## PtNi (P4/nmm)
GGA-PBE results
enthalpy of formation: -0.04 eV atom⁻¹
experimental value: PtNi (P4/mmm): formation enthalpy -19 kJ/mol (298 K, calorimetry)

## TaNb₄CN₄ (Amm2, #38), +2.25% shear deformation between [010] and [100]
r²SCAN results
calculated band gap: 0.00 eV

## ordered InSe₀.₅S₀.₅ (P-6m2, #187)
PET-OMat-S+D3(BJ) (machine-learned potential) results
atomic volume: 27.9 Å³/atom

## FeBr₃ (R-3, #148)
r2SCAN+rVV10 results
highest spin moment of any atom: 3.905 Bohr magnetons
experimental value: ordered moment 4.9 μB (single crystal, for Fe, 4.8 K, single-crystal neutron diffraction)